r2SCAN+rVV10 predicts that V₂SiN₂S₂ (space group P-6m2, No. 187) ((0001) biaxial strain, ε = -0.8%) has a cell volume per atom of 11.3 Å³/atom.
HSE06@PBE predicts that Al₆P₅As (space group P3m1, No. 156) (under 2 GPa) has a calculated min. direct gap of 3.000 eV.
optB88-vdW gives Ag₃Cu₃Bi₂ (space group Pmm2, No. 25) ((001) biaxial strain, ε = +3%) a density of states N(E) averaged over approximately E_F ± 0.2 eV of 0.385 states/eV per atom.
HSE06@PBE gives rhombohedral Ba₂BiTaO₆ ((0001) biaxial strain, ε = -1%) a calculated min. direct gap of 3.836 eV. Experiment gives Ba2BiTaO6 (R-3) a band gap of 3.2 eV (film, 40 nm, optical absorption).
DFT-LDA predicts that A-type Sm₂O₃ (same cell size and shape as Nd₂O₃) has a net spin moment of 2.00 μB per atom.
PBEsol+D3(BJ) gives Zn₅S₃Te₂ (space group I-4m2, No. 119) (remark: doubtful) an orientationally averaged effective hole mass (harmonic average) of 0.296 m_0.
PET-OMAD-S (machine-learned potential) predicts that KNCO (space group R3m, No. 160) has a cell volume per atom of 19.9 Å³/atom.
LAK predicts that Ni has a bulk modulus K of 203 GPa. As measured, it has a bulk modulus of 186 GPa.
MACE-MPA-0 (machine-learned potential) predicts that CoF₂ (space group P4₂/mnm, No. 136) has a cell volume per atom of 12.4 Å³/atom. Experiment gives it a volume of 11.69 Å³/atom (diffraction).
GGA-PBE predicts that Pt₂Al₃ (space group P-3m1, No. 164) (same cell size and shape as Pt₂Ga₃) has a ρ × λ parallel to the c axis of 28.33 10⁻¹⁶ Ω m².
GGA-PBEsol predicts that ScInAl₂O₆ (space group P-3m1, No. 164) (under 9 GPa) has a lowest zone-centre optic mode frequency (negative when imaginary) of 114.5 1/cm and a mean high-frequency relative permittivity of 3.970.
MACE-MPA-0 (machine-learned potential) predicts that Ga3ScO6 (space group R3) has a cell volume per atom of 10.5 Å³/atom.
r²SCAN gives LiCrS₂ (space group C2/m, No. 12) ((001) biaxial strain, ε = -0.8%) a calculated band gap of 1.46 eV.
r²SCAN gives MgGe₂TeO₆ (space group Fm-3m, No. 225) (remark: doubtful) an orientationally averaged effective hole mass (harmonic average) of 1.296 m_0.
RPBE gives MgZn₂O₃ (space group Cmc2₁, No. 36) (Cmc21-ordered, unlike-pair fraction 33%) (remark: doubtful: it includes the strain energy of another functional's geometry) an energy relative to the Cmc21 ordering with 56% unlike pairs of 2.874 meV per atom.
AM05 gives MgZnO₂ (space group Pm, No. 6) a calculated min. direct gap of 1.627 eV. In experiments on MgZnO2 (alloy, P63mc), the band gap is 4.5 eV (film).
PBE+D3(BJ) predicts that WMoSe4 (space group Pmma) (remark: doubtful) has a static ε_r of 14.0.
HSE06@PBE predicts that GeSiO₄ (space group C2, No. 5) ((001) biaxial strain, ε = +0.8%) has a calculated min. direct gap of 6.447 eV.
GGA-PBE gives AgCu₃Ni₂Sn₂ (space group Pm, No. 6) ((001)-plane biaxial strain: +2%, cell clamped out of plane) a density of states N(E) averaged over approximately E_F ± 0.2 eV of 0.450 states/eV per atom.
GGA-PBE gives PdAu (space group R-3m, No. 166) ((0001)-plane biaxial strain: +1%, cell clamped out of plane) (remark: doubtful) a density of states N(E) averaged over approximately E_F ± 0.2 eV of 0.650 states/eV per atom.
EAM (force field) gives TiW (space group Cmmm, No. 65) ((010) biaxial strain, ε = +2%) (remark: without LO-TO splitting) a maximum zone-center phonon frequency (no LO-TO splitting) of 260 1/cm.
PET-OMat-S (machine-learned potential) gives BaSnS2 (space group R-3m) (on the lattice of PbSnS2) (remark: without LO-TO splitting) a maximum zone-center phonon frequency (no LO-TO splitting) of 233 1/cm.
LAK predicts that a 2D form of WSSe (strained +3.2% along both in-plane axes) has an orientationally averaged effective hole mass (harmonic average) of 1.387 m_0, a strain-induced change in total energy of 30.88 meV per atom and an average in-plane stress (tensile positive) of 4.736 N/m.
HSE06@PBE predicts that GeSiC2 (space group P3m1) has a calculated band gap of 2.59 eV.